First-principles data

crystal & symmetry & theory & G0W0/HSE06 lowest spin-allowed direct bandgap [eV] & exchange splitting of the conduction band minimum from G0W0 on top of HSE06 [eV] & E$_g$ (G0W0/HSE06) [eV] & VBM exchange splitting ΔE$_{ex}$ (G₀W₀/HSE06) [eV] & measured \\
\hline
HgNi$_3$O$_4$ & P6$_3$/mmc, no. 194 & G₀W₀@HSE06 & 2.13 & 0.00 & 1.84 & 0.00 & - \\
CuMn(CO$_3$)$_2$ & P2$_1$/c, no. 14 & G₀W₀@HSE06 & 4.68 & 0.00 & 4.65 & 0.00 & - \\
orthorhombic SrCuO$_2$ & - & G₀W₀@HSE06 & 4.77 & 0.00 & 4.42 & 0.00 & optical gap 1.42 eV (roughly, for light polarised along the Cu–O chains, at 300 K, by optical absorption and photoreflectance, on a single crystal) \\
FeV(BO$_3$)$_2$ & P2/c, no. 13 & G₀W₀@HSE06 & 3.48 & 0.00 & 3.30 & 0.00 & - \\